compound; symmetry; case; experiment; functional; remark; result
α-Fe; -; -; ordered moment = 2.18 μB (for Fe, net of 3d and 4s parts, neutron diffraction); TPSS; -; "density of electronic states g(E) within roughly 0.2 eV on either side of the Fermi level 0.879 states/eV per atom; ⟨v_F⟩ 4.178 10⁵ m/s; spin polarization around the Fermi energy 45.48 %; maximum local spin moment 2.287 Bohr magnetons"
Hf2Si; I4/mcm; -; -; PET-OMAD-S (machine-learned potential); -; cell volume per atom 18 Å3/atom
LaAgBiF; P4/nmm; -; -; HSE06; -; calculated E_gap 0.3 eV
Mn2PdNiSb2; R3m; -; -; MACE-MPA-0 (machine-learned potential); -; "elastic modulus C44 35.76 GPa; Poisson's ratio (Voigt–Reuss–Hill average) 0.333; v_L (polycrystal) 4.359 km s⁻¹; v_t (polycrystal) 2.180 km s⁻¹; Debye temperature from elastic constants 274.1 K"
Sn3Si3N8; C2; +0.5% uniaxial strain along [001]; -; PBEsol; -; calculated direct gap E_g,dir 1.414 eV
Sn3PtS7Te; R3m; -; -; PBEsol; -; cell volume per atom 24 Å3/atom
Pb3CdBi; P2_1/m; same cell size and shape as In3CdBi; -; SevenNet-l3i5 (machine-learned potential); doubtful: it relaxed to a cell whose proportions differ from the given one's by over 8%; bulk modulus B_0 52 GPa
SrHfPb2O6; F-43m; -; -; HSE06+BSE; -; median energy of optical transitions 6.639 eV
beta-O; -; (0001) plane strained biaxially by +1%; -; HSE06+D3; -; effective mass of electrons 2.66 m_e
BaLaMn2S5; P4/mmm; (001) plane strained biaxially by +1.5%; -; PBEsol; -; cell volume per atom 22 Å3/atom
Ca2Si3O8; C2/m; biaxially strained by +1% in the (001) plane, cell otherwise fixed; -; PET-OMat-S (machine-learned potential); -; "total energy per atom referenced to zero strain 2.074 meV per atom; mean in-plane normal stress in the tension-positive convention 3.036 GPa"
Na2O; Fd-3m; (111) plane strained biaxially by +1%; unstrained Na2O (Fm-3m): volume = 14.25 Å³/atom (diffraction); r²SCAN0; -; cell volume per atom 41 Å3/atom
CuF2; Cmce; same cell size and shape as AuF2; -; HSE06+D3(BJ); -; net magnetic moment μ 0.3 Bohr magnetons per atom
C3H5N3O8; Cmc21; at 4 GPa; C3H5N3O8 (Cmc21) at ambient pressure: volume = 10.48 Å³/atom (293 K, diffraction); rVV10; -; cell volume per atom 9 Å3/atom
Ag4ZrTe4; I-42m; -; -; PET-OMat-S (machine-learned potential); without LO-TO splitting; top zone-centre optical mode 205 cm^-1
Cs3Bi; P6_3/mmc; -; -; mBEEF; doubtful: it includes the strain energy of another functional's geometry; formation energy per atom -0.4 eV per atom
C4H5BrN2O; P-1; at 1 GPa; -; r²SCAN+D3(BJ); -; "maximum distance from H to its first-shell neighbors 1.092 Å; volume change -6.864 %"
hollandite-type MnO2; -; -; -; r2SCAN; not the ground state; effective mass of electrons 2.12 m_e
Sc2CoAl4Ge2; I4/mmm; -; -; r2SCAN; -; calculated E_gap 0.0 eV
AgPtAu6; I4/mmm; (110) plane strained biaxially by +0.75%; -; PBEsol; -; cell volume per atom 17 Å3/atom
AgGaO2; Pna2_1; -; volume = 13.59 Å³/atom (293 K, diffraction); HSE06; -; cell volume per atom 14 Å3/atom
CoPt3; Cmmm; -; Co0.25Pt0.75 (Pm-3m): saturation moment per atom = 0.61 μB; PBEsol; -; net magnetic moment μ 0.7 Bohr magnetons per atom
BaSrPt2Sn6; Amm2; -; -; PBEsol; -; cell volume per atom 26 Å3/atom
C10H6Ga2F4N4; C2/m; +3% uniaxial deformation along [001]; -; rVV10; doubtful; directional harmonic mean hole mass ⟨1/m_h*⟩⁻¹ 3.458 m_e
Sb3Cl14Br; I4/m; -; -; PBEsol; -; effective mass of electrons 0.28 m_e
ScGaAl2O6; P-3m1; +1.5% uniaxial deformation along [0001]; -; GLLB-SC; -; calculated E_gap 5.8 eV
GaAl5SbAs5; Pmm2; -; -; LDA; -; directional harmonic mean hole mass ⟨1/m_h*⟩⁻¹ 0.217 m_e
VRuCoGa; P4mm; -; VRuCoGa (alloy, Pm-3m): saturation moment per atom = 0.21 μB (5 K, VSM magnetisation isotherm up to 40 kOe); AM05; -; net magnetic moment μ 0.2 Bohr magnetons per atom
AlMo5W3; Imm2; -; -; EAM (force field); -; lowest Γ-point phonon frequency excluding acoustic modes (imaginary reported as negative) 105.7 cm^-1
Ca2ZnIn2; C2/m; -; -; PBEsol; -; formation energy per atom -0.4 eV per atom
Al3B5N8; P-6m2; -; -; rev-vdW-DF2; -; cell volume per atom 11 Å3/atom
Ag12Ga3Au; Fmm2; -; -; PET-MAD-S 1.6 (machine-learned potential); -; formation energy per atom 0.0 eV per atom